When Li2In2GeSe6 (Cc) is calculated with LAK, the theoretical minimum direct energy gap is 1.89 eV. When Li2In2GeSe6 (Cc) is measured, the band gap is 2.3 eV (powder). We ran GGA-PBEsol on SbSeI (#62) and found that its lattice parameter a is 8.600 Å, its cell parameter along the b axis is 4.096 Å and its c is 10.515 Å. In experiments on it, a = 8.708, b = 4.131, c = 10.422 Å (on the paper's own axes). We ran MS2 on Hf3Si2 (#127) and found that its heat of formation is -0.74 eV/atom. When TiCoO3 (#148) is calculated with HSE06+D3 (remark: D3 may have made this false), the lattice parameter a is 5.027 Å and the c is 13.757 Å. Measurements on it find a = 5.066, c = 13.918 Å (ilmenite type, 298 K, X-ray diffraction). We ran r²SCAN on Mo3Al2O12 (#14) and found that its static dielectric constant ε0 is 6.7. When PbLi2GeS4 (#121) is calculated with GGA-PBEsol, the lattice parameter a is 6.499 Å. In the lab, it shows a = 6.522, c = 7.76 Å. We ran BEEF-vdW on Ba4Ru3O10 (Cmce) and found that its heat of formation is -1.97 eV/atom. We ran r2SCAN+D3 on Cr5TlSe8 (#12) (remark: D3 may have made this false) and found that its net spin moment is 1.07 μ_B/atom. When monoclinic WO3 (#14) is calculated with RPBE, the V/N is 14.8 A^3/atom. Experimentally, it has a volume of 13.22 Å³/atom (diffraction). When Ga2ZnO4 spinel is calculated with PBE+D3 (remark: of the electrons alone, at long wavelengths), the refractive index is 2.06 and the birefringence Δn is 0.000. Experimentally, it has a refractive index of 1.936 (spinel, single crystal, at 800 nm, ellipsometry). We ran BEEF-vdW on EuCdGeS4 (Ama2) and found that its lattice parameter a is 10.410 Å, its cell parameter along the b axis is 10.349 Å and its c is 6.555 Å. We ran r2SCANh on PdH (#225) and found that its heat of formation is -0.09 eV/atom.